Simulation summary

Crystal & Space group & Functional & Theoretical band gap [eV] & measured \\
\hline
Ag2 Au1 F6 Na3 & C2/m, #12 & evGW0@r2SCAN & 4.58 & - \\
Mg3Sc4Ta & P4/mmm & HSE06 & 0.00 & - \\
Co2 Cu1 Pt3 & P4/mmm, #123 & HSE06 & 0.00 & - \\
scheelite LaNbO4 & - & r2SCAN0 & 6.88 & LaNbO4 (C2/c): optical gap = 4.35 eV (from a fit that allows for excitons, at an unstated temperature, by diffuse reflectance, on a powder) \\